formula & symmetry & functional & remark & result & observed \\
\hline
delafossite AgGaO$_{2}$ & R-3m & RPBE & - & lattice parameter along the a axis 3.070 Å; c 18.973 Å & a = 2.991, c = 18.555 Å (3-layer polytype, powder XRD) \\
hexagonal Sc3In & P63/mmc & rVV10 & - & Sc spin moment 0.31 μB & ordered moment 0.045 μB (for Sc, zero-field magnetization extrapolated to T = 0) \\
α-Al$_{2}$O$_{3}$ & R-3c & r2SCAN+D4 & - & bulk elastic modulus 260 GPa & bulk modulus 250 GPa (ceramic, hot-pressed, density 3.92 g/cm3, ultrasonic velocity) \\
Tb3Fe5O12 & Ia-3d & GGA-PBEsol & - & volume 11.5 Å³/atom & volume 12.02 Å³/atom (diffraction) \\
tetragonal zircon BiVO4 & I41/amd & GGA-PBE & - & volume 14.8 Å³/atom & volume 14.63 Å³/atom (diffraction) \\
hexagonal La$_{2}$O$_{2}$S & - & r2SCANh & - & volume 19.8 Å³/atom & volume 19.70 Å³/atom (diffraction) \\
CaZn2N2 & P-3m1 & optB88-vdW & - & volume 12.5 Å³/atom & - \\
NaMnF3 & Pnma & BLYP & - & lattice parameter along the a axis 5.836 Å; b lattice parameter 8.160 Å; c 5.636 Å & a = 5.747, b = 8.004, c = 5.548 Å (diffraction, on the paper's own axes) \\
tetragonal Mn$_{2}$Sb & - & HSE06+D3 & D3 may have made this false & volume 20.5 Å³/atom & volume 18.17 Å³/atom (diffraction) \\
GaLiO$_{2}$ & Pna2$_{1}$ & RPBE & - & formation energy per atom -1.89 eV per atom & - \\
rock salt BaO & Fm-3m & GGA-PBE & - & lattice parameter along the a axis 5.571 Å & a = 5.534 Å (cubic) \\
Heusler InMnNi$_{2}$ & - & rev-vdW-DF2 & - & magnetization M 1.04 μB per atom & saturation moment per atom 1.11 μB (L2_1) \\
cubanite (CuFe$_{2}$S$_{3}$) & - & revTPSS & - & formation energy per atom -0.25 eV per atom & - \\
Ag$_{2}$O$_{2}$Pd & Immm & HSE06 & - & formation energy per atom -0.21 eV per atom & - \\
Cs$_{3}$Cu$_{2}$I$_{5}$ & Pnma & LDA & it relaxed far from the starting structure & volume 37.8 Å³/atom & volume 42.57 Å³/atom (diffraction) \\
pyrochlore Nd$_{2}$O$_{7}$Zr$_{2}$ & - & HSEsol & - & formation energy per atom -3.68 eV per atom & formation enthalpy -4122 kJ/mol (298 K) \\
monoclinic InO$_{4}$Ta & - & r²SCAN & - & lattice parameter along the a axis 4.838 Å; b lattice parameter 5.801 Å; c 5.170 Å; unit cell parameter beta 91.33 ° & a = 4.829, b = 5.779, c = 5.159 Å (powder XRD, on the paper's own axes) \\
AuSe & C2/m & vdW-DF2 & - & calculated E$_{g}$^dir 0.92 eV & - \\
PtZr & Cmcm & revTPSS & - & lattice parameter along the a axis 3.386 Å; b lattice parameter 10.327 Å; c 4.302 Å & - \\
Na3Si17 & Fd-3m & PBE0 & - & formation energy per atom 0.04 eV per atom & - \\
CeSi & Pnma & HSE06 & - & formation energy per atom -0.88 eV per atom & - \\
layered perovskite Nb$_{2}$O$_{7}$Sr$_{2}$ & Cmc2$_{1}$ & GGA-PBEsol & - & low-frequency dielectric constant 55.0 & static permittivity 48 (at 10 kHz) \\
GaTi$_{2}$ & P6$_{3}$/mmc & PBE+D3 & - & lattice parameter along the a axis 4.465 Å; c 5.374 Å & a = 4.51 Å (NiAs type) \\
L12 FeNi$_{3}$ & - & LDA & - & volume 10.2 Å³/atom & volume 11.14 Å³/atom (diffraction) \\